## Pb3SnTi2O9 (Cm), +1% uniaxial strain along [010]
r2SCAN+SOC results
energy relative to the unstrained cell: 0.745 meV/atom
uniaxial stress, positive in tension: 1.904 GPa

## rutile FeF2, +2% [100] uniaxial strain, lateral dimensions fixed
PET-OMat-S (machine-learned potential) results
energy relative to the unstrained cell: 1.726 meV/atom
uniaxial stress, positive in tension: 2.163 GPa

## ZrSSe (#156), uniaxial strain ε = +1.2% along [11-20]
PBE+D3(BJ) results
computed smallest direct gap: 1.124 eV

## NbAlB4 (Pmmm)
DFT-PBE results
bulk modulus: 241 GPa

## TaNbFe4In2 (#166), under biaxial strain of +1.2% in the (0001) plane
PET-OMAD-S (machine-learned potential) results
energy relative to the unstrained cell: 4.665 meV/atom
mean in-plane stress, positive in tension: 4.430 GPa

## TiGe (F-43m)
DFT-PBEsol results
remark: without LO-TO splitting
highest zone-center phonon: 253 cm⁻¹

## WCrRuB2 (Pnnm)
DFT-PBE results
lattice constant a: 7.370 Å
lattice constant b: 9.454 Å
lattice constant c: 2.986 Å

## RuPt (#166), ε_biax = +1% in the (0001) plane, all other strains zero
DFT-PBEsol results
computed band gap: 0.0 eV

## W2Se3Te (#164), P-3m1 site ordering, fraction of unlike pairs = 20%
optB86b-vdW results
remark: doubtful: it includes the strain energy of another functional's geometry
formation energy: -0.4 eV per atom

## CoPtPdNi (#47)
PET-OMat-S (machine-learned potential) results
shear modulus (Hill average): 85.67 GPa
Young's modulus (Hill average): 221.1 GPa
Poisson's ratio (Hill average): 0.290
longitudinal speed of sound in a polycrystal: 4.707 km/s
transverse speed of sound in a polycrystal: 2.559 km/s
elastic Debye temperature: 358.7 K

## B2 LaHg
AM05 results
density of states within about 0.2 eV of the Fermi level: 1.461 states/eV per atom
mean Fermi velocity: 3.076 10⁵ m/s

## CaCoBO4 (#37)
PBE+U results
lattice constant a: 8.556 Å
lattice constant b: 15.48 Å
lattice constant c: 5.823 Å

## MgOsO3 (#148)
DFT-PBE results
magnetic moment: 0.2 μB per atom

## bismuthinite (Bi2S3) (#62)
r2SCAN+rVV10 results
volume: 25 Å³ per atom
lab value: volume 25.36 Å³/atom (diffraction)

## Sn2SeTe (P-6m2)
DFT-PBEsol results
volume: 29 Å³ per atom

## LaAlO3 (#74)
DFT-PBE results
density: 6.374 g/cm³
mean distance to the nearest neighbour: 2.030 Å
lattice constant a: 5.396 Å
lattice constant b: 7.622 Å
lattice constant c: 5.419 Å
shortest distance from Al to another atom: 1.921 Å
lab value: LaAlO3 (perovskite, R-3c): density 6.532 g/cm³ (from unit-cell volume)

## MgInTe2I (#10)
DFT-PBEsol results
lattice constant a: 4.406 Å
lattice constant b: 4.152 Å
lattice constant c: 8.940 Å
density: 5.379 g/cm³
mean distance to the nearest neighbour: 2.868 Å
β of the conventional cell: 100.2 °

## bcc Fe
DFT-PBE results
volume: 12 Å³ per atom
lab value: volume 11.84 Å³/atom (diffraction)

## Hf3SnS8, freestanding sheet, fixed SnPt3S8 cell
DFT-PBEsol results
ionization energy: 6.3 eV

## CaGaGeH (#156), under biaxial strain of +2% in the (0001) plane
DFT-r2SCAN results
volume: 18 Å³ per atom
lab value: unstrained CaGaGeH (P3m1): volume 17.90 Å³/atom (diffraction)

## BiNbC2 (#186), under an applied pressure of 0.5 GPa
r2SCAN+D3(BJ)-ATM results
electron effective mass: 0.41 electron masses

## marcasite FeS2, uniaxial strain ε = +1.6% along [001]
DFT-r2SCAN results
volume: 14 Å³ per atom
lab value: unstrained FeS2 (Pnnm): volume 13.61 Å³/atom (diffraction)

## CaCdHg6S8 (#111)
DFT (LDA) results
formation energy: -0.5 eV per atom

## YScAlN3 (#156), under biaxial strain of +1.5% in the (0001) plane
MACE-MPA-0 (machine-learned potential) results
remark: without LO-TO splitting
highest zone-center phonon: 632 cm⁻¹

## Ni2AgGe (#225), fixed Ni2ZnGe cell
DFT-PBEsol results
bulk modulus: 257 GPa

## LaMnGa2 (P4/mmm), -2.4% biaxial strain in the (001) plane
MACE-MPA-0 (machine-learned potential) results
volume: 20 Å³ per atom

## GaS, sheet, -1.5% uniaxial strain in its plane, at right angles to a shortest lattice vector
DFT-PBEsol results
remark: doubtful
mean distance to the nearest neighbour: 2.315 Å
shortest distance from Ga to its first shell of neighbours: 2.315 Å

## Cs2MnFeS4 (#44)
DFT-PBE results
remark: not the ground state
longest distance from Fe to its first shell of neighbours: 2.217 Å

## HgZnSSe (#156)
DFT (LDA) results
volume: 23 Å³ per atom

## ZrPb4Ge5 (#82)
DFT-r2SCAN results
electron effective mass: 0.41 electron masses

## orthorhombic ZnSiN2, uniaxial strain ε = -1.5% along [100]
DFT-PBEsol results
remark: without LO-TO splitting
highest zone-center phonon: 928 cm⁻¹

## RuCuAl (F-43m), +1.5% biaxial strain in the (111) plane
DFT-PBE results
energy relative to the unstrained cell: 1.646 meV/atom
mean in-plane stress, positive in tension: 1.148 GPa